DFT results

We ran DFT (r2SCAN) on B2 potassium chloride and found that its calculated direct band gap is 5.827 eV. Experiment gives KCl (Fm-3m) a band gap of 8.7 eV. When the (0001) surface of corundum-type indium oxide (9.8-Å-thick slab) is calculated with DFT-LDA, the calculated direct band gap is 1.223 eV. In the lab, bulk In2O3 (cubic, Ia-3) shows a band gap of 2.8 eV. We ran hybrid DFT (HSE06) on a (110) slab of zinc selenide (ZnSe) (t ≈ 8 Å, outermost Se atoms replaced with S) and found that its calculated direct band gap is 3.074 eV. We ran PBE0@PBE on the (0 1 0) surface of Sr₂HfO₄ (space group Pbam, no. 55) (5.2-Å-thick slab) and found that its calculated direct band gap is 4.952 eV. We ran HSE06@PBE on a two-dimensional crystal of BiSbSe₂Te (space group R3m, no. 160) (3-layer stack) and found that its calculated direct band gap is 1.052 eV. Experimentally, bulk BiSbSe2Te (alloy, R-3m) has a band gap of 0.26 eV (5 K, onset of infrared transmittance). When the (0 1 0) surface of LaCu₂InO₄ (space group C2/m, no. 12) (9.1-Å-thick slab) is calculated with DFT-LDA, the calculated direct band gap is 1.157 eV. We ran hybrid DFT (HSE06) on a two-dimensional crystal of orthorhombic germanium selenide (2-layer stack) and found that its calculated direct band gap is 1.524 eV. As measured, GeSe (Pnma) has a smallest direct gap of 1.52 eV (nanostructure, 4 layers, diffuse reflectance). When the (11-20) surface of Pb₄S₂SeTe (space group R3m, no. 160) (8.8-Å-thick slab) is calculated with r²SCAN0, the calculated direct band gap is 2.727 eV.